Within BEEF-vdW, orthorhombic Ag13In3 (Amm2) (-1% uniaxial strain along [100]) is found to have a volume of 19.5 Å^3/atom.

orthorhombic ZnSiO3 (Pnma) (on the lattice of ZnGeO3) was studied in HSE, where its calculated band-gap energy equals 4.41 eV.

Within r2SCAN+D3(BJ), HfZrVS6 (P312) is found to have a spin polarization near the Fermi level of 98.12 % and a maximum local spin moment of 1.220 μB.

Within HSE, Cu3AgNb4O12 (P1) (at 5 GPa) is found to have a calculated band-gap energy of 1.95 eV.

Within rVV10, C6H12N3OP (R3m) (at 4 GPa) is found to have a volume of 6.8 Å^3/atom. As measured, C6H12N3OP (R3m) at ambient pressure has a volume of 7.89 Å³/atom (diffraction).

Within GGA-PBEsol, Ta2W5 (R-3m) is found to have a c33 of 439.0 GPa, a c44 of 136.6 GPa, a Poisson's ratio (Voigt–Reuss–Hill average) of 0.306, a speed of sound (longitudinal, polycrystalline) of 4.948 km/s, an aggregate shear-wave velocity VS of 2.615 km/s and a θD^el of 344.3 K.

tetragonal VRh6In (P4/mmm) was studied in MACE-MPA-0 (machine-learned potential), where its bulk modulus K equals 221 GPa.

Within rev-vdW-DF2, monoclinic ordered NbReS3.5Te0.5 (Pm) (remark: doubtful: it includes the strain energy of another functional's geometry) is found to have an E_form of -0.90 eV atom⁻¹.